DFT results

* NbNaKOF5 (No. 33): DFT (r2SCAN) (remark: without LO-TO splitting) top zone-centre optical mode 955 1/cm [lab value: NbNaKOF5 (P4/nmm): highest zone-centre phonon = 975 cm⁻¹ (ATR infrared spectroscopy)]
* LuHO (P21/c): DFT (r2SCAN) density ρ 8.29 g/cc, energy above the convex hull of competing phases 46 meV/atom, crystal binding energy relative to isolated atoms 5.59 eV/atom
* (20-1)-oriented Sn4Tl3CsS6 surface (No. 4): r2SCAN+rVV10 surface energy σ 0.32 J/m^2
* chalcopyrite MgGeP2: DD-RSH-CAM with spin-orbit coupling calculated excess of the smallest direct bandgap over the fundamental bandgap at the DD-RSH-CAM level 0.00 eV
* B2O3 (No. 44): DFT (r2SCAN) calculated lowest direct bandgap 7.40 eV
* CdTlAsSe3 (No. 31), temperature: 300: Boltzmann equation in PET-MAD, on a structure that the potential relaxed and DFT didn't average κL at 300 K (MLIP, BTE) 0.27 W m-1 K-1, phonon thermal conductivity in the direction of highest conductivity at 300 K from Boltzmann transport calculations with an ML potential 0.29 W m-1 K-1, lowest directional lattice thermal conductivity at 300 K from the Boltzmann transport equation with a machine-learning interatomic potential 0.22 W m-1 K-1, highest-to-lowest directional ratio of lattice thermal conductivity κl at 300 K obtained by solving the BTE with a machine learning potential (MLP) 1.33, directionally averaged lattice thermal conductivity κL of the isotopically pure crystal at 300 K from the phonon BTE with an ML potential 0.27 W m-1 K-1, MLIP-predicted mean relative line width of the phonon modes at 300 K from the Peierls-Boltzmann equation 7.85 %
* Mg3B5C (P-6m2), spin-orbit: if heavy: r2SCAN with the coupling to phonons Sommerfeld coefficient γ (r2SCAN, SOC-corrected where applicable) 5.02 mJ/(mol K²)
* Cs2HgCd2Te3S (C2), no spin: DFT (r2SCAN) density ρ 5.43 g/cc, crystal binding energy relative to isolated atoms 2.35 eV/atom
* Sc3GeTe2 (No. 71), spin-orbit: if heavy: Ziman's formula (on r2SCAN's electron-phonon coupling, with PBEsol's spin-orbit correction) d ln ρe-ph/dT at T = 300 K (r2SCAN, SOC-corrected where applicable) 0.366 % per K
* Hg3S2O7 (No. 5): r2SCAN+D4 mean atomic volume 18.0 A^3/atom
* Hf4Ta3Mo4Os (C2/m): DFT (r2SCAN) E_form -0.25 eV/atom
* ZrSi2 (P42/nmc), (203) surface: DFT (r2SCAN) workfunction 4.15 eV [lab value: ZrSi2 (Cmcm): work function = 3.8 eV (298 K)]
* W15Te6Se10S14 (P3): r2SCAN with independent particles and HSE06's gap spread of the absorption onset energy E_onset between polarisations 0.49 eV, ion-clamped dielectric constant within the independent-particle approximation (IPA) 13.16, maximum theoretical power conversion efficiency (PCE) of a solar absorber layer 500 nm thick 32.7 %, absorption coefficient at 589 nm 10.28 per μm
* InGeSiP (No. 25): r2SCAN+rVV10 mean atomic volume 23.2 A^3/atom
* 2H-InSe (No. 194): HSE06+D3 net magnetic moment μ 0.00 μ_B/atom
* (0001)-oriented W2ZrN4 surface (No. 162): DFT (r2SCAN) workfunction 3.14 eV
* Ac2Rh3PdGe4 (P-4m2): anisotropic Eliashberg theory in r2SCAN Tc (anisotropic Eliashberg, r2SCAN) 5.6 K
* (10-1)-oriented MgCuKSiS4 surface (No. 7): DFT (r2SCAN) surface energy σ 0.35 J/m^2
* GaPF6 (R-3): DFT (r2SCAN) density ρ 3.37 g/cc, energy above the convex hull of competing phases 151 meV/atom, crystal binding energy relative to isolated atoms 3.96 eV/atom
* defect chalcopyrite CdGa2Te4 (I-4): r2SCAN+rVV10 shear modulus G 18 GPa, Young's modulus 46 GPa
* Zr2TiB6 (P6/mmm): phonons alone in PBEsol, at 300 K electronic mean free path ℓ at T = 300 K 44.7 nm
* Sc3Si5 (No. 189): r2SCAN, from the optical spectrum ħω_p (Drude) 3.40 eV
* (1-14)-oriented Sc9Lu4Si2S11 surface (No. 2): DFT (r2SCAN) workfunction 2.85 eV
* MoWS4 (No. 187), temperature: 300, mass of: W, mass: 96.0: Boltzmann equation in r2SCAN+rVV10, with W's mass set to 96 r2SCAN Boltzmann-transport lattice thermal conductivity κ_lat at 300 K, averaged over x, y and z, with the mass of one element artificially changed 79.32 W m-1 K-1, maximum directional κL at 300 K from the r2SCAN phonon Boltzmann transport equation with one element's mass modified 117.41 W m-1 K-1, κ_lat along the lowest-conductivity axis (T = 300 K, BTE, r²SCAN, mass of one atomic species changed) 3.16 W m-1 K-1, ratio of maximum to minimum directional lattice thermal conductivity at 300 K from the Boltzmann transport equation with r2SCAN and an altered atomic mass for one element 37.17, isotopically pure average lattice thermal conductivity at 300 K (r2SCAN, BTE, one element's mass changed) 88.38 W m-1 K-1, mean relative phonon linewidth at 300 K (BTE, r2SCAN, one element's mass changed) 0.18 %
* Ga2Te3 (No. 9): r2SCAN+rVV10 net magnetic moment μ 0.00 μ_B/atom
* (0001)-oriented Be2Li5Si2 surface (No. 164): DFT (r2SCAN) workfunction 2.14 eV
* K2Hf3O8 (No. 11): HSE06, of the electrons alone, at long wavelengths optical anisotropy Δn 0.113, RI 1.770
* W3O5(PO4)2 (P21/c): r2SCAN+rVV10 current spin polarisation (positive for majority spin) 59 %, Fermi velocity (RMS average) 5.51 10⁵ m/s, lowest intraband plasma frequency over all polarization directions 0.24 eV, bulk resistivity times mean free path, ρ0λ 37.3 10⁻¹⁶ Ω m², resistivity × electron MFP, best axis 19.9 10⁻¹⁶ Ω m², ωp,max 3.78 eV
* pyrite-type PtP2 (Pa-3): r2SCAN's bands fitted to HSE06's (with spin-orbit coupling) HSE06+SOC band gap of the bands used (negative for band overlap) 1.69 eV
* Ga2Cs5 (No. 123): DFT (r2SCAN) E_form -0.07 eV/atom
* AlZn2O2N (No. 36): DFT (r2SCAN) net magnetic moment μ 0.00 μ_B/atom
* Th3PoO8 (Cm): DFT (r2SCAN) mean atomic volume 14.4 A^3/atom